Formula & Space group & Method & Result & measured \\
\hline
rock salt lanthanum phosphide & Fm3̄m, no. 225 & PBEsol & V/N 26.7 Å^3/atom & volume = 27.18 Å³/atom (diffraction) \\
InGa₂BAs₄ & P3m1, no. 156 & r2SCAN & ΔHf -0.13 eV per atom & - \\